DFT (PBEsol) gives N substituting for O (next to 4 Ga) in MgGa5O8 in F-43m (12.5% N) an electronic density of states near the Fermi level (within about 0.4 eV) of 0.000 states/eV per atom.
HSE06 hybrid DFT gives the (010) surface of niobium vanadium oxide (NbVO5) in P2_1/m (9.2 Å film) a mean nearest-neighbour (NN) spacing of 1.737 Å, a film thickness measured between the outermost atomic centers of 8.381 Å and a shortest interatomic contact of 1.554 Å.
r2SCAN meta-GGA predicts that a PdFeOTe(100) slab in P4/nmm (5.8 Å film) has an electronic density of states near the Fermi level (within about 0.2 eV) of 0.518 states/eV per atom, a DOS spin polarization near EF of -9.30 % and a maximum local spin moment of 3.492 μ_B.
DFT-LDA gives cobalt silicide (CoSi) in P2_1/c a theoretical bandgap of 0.00 eV.
HSE12 gives the (001) surface of Mn2CuAs2O8 in P-1 (12.3 Å film) an E_vac − E_CBM of 3.95 eV.
HSE06 hybrid DFT predicts that In3GaAl4Sb7As in Pm has a theoretical bandgap of 0.68 eV.
r2SCAN meta-GGA predicts that a neutral O vacancy (2-fold site) in MnHfAs2O8 in I-4m2 (36-atom cell) (remark: not the ground state; doubtful: a label or description may not fit the structure that was computed) has an average nearest-neighbor outward relaxation at the defect site of -0.243 Å.
DFT (PBEsol) gives hcp Co in P6_3/mmc an electronic density of states near the Fermi level (within about 0.2 eV) of 0.851 states/eV per atom, a DOS spin polarization near EF of -62.50 %, a maximum local spin moment of 1.552 μ_B, a magneto-crystalline anisotropy energy per atom (positive values indicate an easy axis) of -0.001 meV per atom, a magnetocrystalline anisotropy constant K (K > 0 for an easy axis) of -0.008 MJ/m³ and an orbital moment m_orb of the most strongly magnetic element of 0.069 μ_B. Experiment gives it an ordered moment of 1.72 μB (for Co, 0 K, neutron diffraction) and a magnetic anisotropy constant of 0.45 MJ/m³ (hcp).
HSE06 hybrid DFT predicts that the (110) surface of Cs2TlMnCl6 in Fm-3m (14.9 Å film) (remark: doubtful: it includes the strain energy of another functional's geometry) has a surface energy per unit area of 0.13 J/m^2.
DFT (PBEsol) predicts that Au3In3Sn2 in Pmm2 has a formation energy per atom of -0.04 eV per atom.
r2SCAN+SOC gives a neutral vacant Ge site (site 3 of 4) in SnSi5C2Ge4 in P3m1 (36-atom cell, from the pure elements) a formation energy E_f of 2.37 eV.
DFT-LDA gives S at the O position in calcium nickel oxide (CaNi3O4) in Pm-3n (1 in 16) an electronic density of states near the Fermi level (within about 0.4 eV) of 0.452 states/eV per atom.
rev-vdW-DF2 predicts that a 2D slab of α-GeS (4 layers) has a theoretical bandgap of 1.28 eV. In experiments on GeS (Pnma), the band gap is 1.6 eV (nanostructure, 60 layers, absorption edge).
MS-PBEl gives a V(001) slab in Pm-3n (8.9 Å film) (remark: doubtful: it includes the strain energy of another functional's geometry) a surface energy per unit area of 2.79 J/m^2. In the lab, V (bcc, Im-3m) shows a mean surface energy of 2.5 J/m².
PET-MAD-S 1.6 (machine-learned potential) gives a neutral C-on-N antisite (site 5 of 5) in Nb3Mo3CN5 in P3m1 (48-atom cell, from the pure elements) a formation energy E_f of 0.93 eV.
HSEsol gives the (110) surface of IrRhCoAl3 intermetallic in P4mm (6.2 Å film) an electronic density of states near the Fermi level (within about 0.2 eV) of 0.248 states/eV per atom, a DOS spin polarization near EF of -21.02 % and a maximum local spin moment of 1.722 μ_B.
r2SCAN meta-GGA gives a neutral vacant Sn site (next to 6 Sn and 6 Ti) in TiNbCSn in P-6m2 (32-atom cell) an electronic density of states near the Fermi level (within about 0.4 eV) of 0.576 states/eV per atom.
AM05 predicts that the (10-10) surface of rhombohedral BaBiO3 in R-3 (3.6 Å film) has an ionisation energy of 4.69 eV.
r2SCAN+rVV10 predicts that Nb2IrCo3 in P63/mmc has a theoretical bandgap of 0.00 eV.
GFN1-xTB (tight binding) predicts that SnGe8C in Cm has an electronic density of states near the Fermi level (within about 0.4 eV) of 0.179 states/eV per atom.
r2SCAN meta-GGA gives the (110) surface of BaSr2Zn intermetallic in P4mm (5.7 Å film) a mean nearest-neighbour (NN) spacing of 3.450 Å, a film thickness measured between the outermost atomic centers of 3.116 Å and a shortest interatomic contact of 3.167 Å.
HSE06 hybrid DFT gives B at the C position (site 2 of 2) in Rb2PtC4N4 in C2/c (1 in 16) a theoretical largest energy gap near the Fermi level of 1.881 eV, a theoretical E_gap (HOMO-LUMO) of 1.767 eV, a net spin magnetic moment per cell of 1 μ_B and a maximum local spin moment of 0.386 μ_B.
HSE06 hybrid DFT predicts that scandium indium nitride (Sc4InN3) in P6_3/mmc has an electronic density of states near the Fermi level (within about 0.4 eV) of 0.209 states/eV per atom.
PET-OMAD-S (machine-learned potential) gives Cd at the Al position in gold copper aluminum sulfide (AuCu2AlS4) in I-42m (1 in 4) a substitutional energy of 1.94 eV.
HSE06 hybrid DFT predicts that S at the B position in niobium boride (Nb3B2) in P4/mbm (1 in 12) has an electronic density of states near the Fermi level (within about 0.4 eV) of 0.234 states/eV per atom.
HSE12 predicts that the (110) surface of beryllium cadmium oxide (BeCd2O3) in Cmc2_1 (5.0 Å film) has an E_vac − E_CBM of 3.47 eV.
DFT (PBEsol) gives Sc3Hf2ZrN6 in C2/m a lowest zone-center optical phonon frequency (negative if imaginary) of 142.3 cm^-1.
r2SCAN meta-GGA gives Li substituting for Ga in α-Ga2O3 in R-3c (1 in 16) a unit cell dimension a of 4.983 Å, a c lattice constant of 13.54 Å, an average nearest-neighbor distance at the 6-coordinate dopant site of 2.098 Å and a volume change per atom of 0.629 %.
rev-vdW-DF2 gives a sheet of 2H-SnS2 in P-3m1 (2 layers) a theoretical smallest direct gap of 1.634 eV. In experiments on bulk SnS2 (CdI2 type, P-3m1), the smallest direct gap is 2.88 eV (single crystal, forbidden direct transitions, optical absorption).
r2SCAN meta-GGA predicts that Zr3Nb3Au2 intermetallic in R32 has a mass per unit volume of 10.23 g/cc, a mean nearest-neighbour (NN) spacing of 2.751 Å, a unit cell dimension a of 7.532 Å, a c lattice constant of 9.379 Å, a mean bond length at the Nb site for 14-fold coordination of 3.107 Å and a mean bond length at the Zr site for 14-fold coordination of 3.120 Å.
rev-vdW-DF2 predicts that Zn at the Ga position (site 1 of 4) in Ga2AlNP2 in Cm (1 in 12) (remark: doubtful: it includes the strain energy of another functional's geometry) has a substitutional energy of 0.61 eV.
r2SCAN meta-GGA gives PtAl4Ga in P4/mmm a compression modulus of 106 GPa.